Crystal	Space group	System	experiment	Theory	Volume per atom [Å3/atom]
LuAgV4O12	P-1	(001)-plane biaxial strain: +1%	-	MACE-MPA-0 (machine-learned potential)	16
ordered Ta0.5Nb0.5Sb	P1	P1 ordering, 69% unlike pairs	-	PBEsol	21
NiRu	R-3m	+2.4% biaxial strain in the (0001) plane	-	PBEsol	13
zincblende InSb	-	(001)-plane biaxial strain: +3%	unstrained InSb (F-43m): volume = 33.98 Å³/atom (diffraction)	PBE	37
AgAlS2	P3m1	-	volume = 18.14 Å³/atom (diffraction)	WC	18
NaAuF4	I4/mcm	-	volume = 13.90 Å³/atom (diffraction)	PBE	15
ordered Ga1.5Al0.5O3	Cm	3 GPa	-	SevenNet-l3i5 (machine-learned potential)	10
SnGeSi2O8	Cmm2	-3% uniaxial strain along [100]	-	rigid-ion Morse (force field)	9